Calculated properties

Compound; Symmetry; System; Method; Remark; Result; lab value
rhombohedral Nb2CSi; R-3m; -; GGA-PBE; doubtful: it includes the strain energy of another functional's geometry; energy of formation -0.4 eV/atom; -
hexagonal GaAs; P6_3/mmc; at 1.5 GPa; r²SCAN+rVV10; doubtful: it relaxed to a cell whose proportions differ from the given one's by over 8%; volume 25 Å³/atom; GaAs (F-43m) at ambient pressure: volume = 22.59 Å³/atom (diffraction)